monoclinic gallium(III) sulfide, tellurium at the gallium position (site 1 of 2), 1/24 substitution; PBE0; computed widest gap near the Fermi level 1.752 eV; computed gap between filled and empty levels 1.752 eV; net spin moment of the cell 1 μB; largest spin moment on one atom 0.264 μB; vs lab value: undoped Ga2S3 (monoclinic, Cc): band gap 3.05 eV (single crystal, 300 K, thermoreflectance)
triclinic Cu3Nb2O8 (copper niobium oxide) in P-1, fluorine at the oxygen position (site 4 of 4), 1/16 substitution; Hartree-Fock (remark: not the ground state; doubtful); computed widest gap near the Fermi level 10.81 eV; computed gap between filled and empty levels 10.81 eV; vs lab value: Cu3Nb2O8 (P-1): band gap 2.5 eV (film, 145 nm, 295 K, UV-vis absorption edge)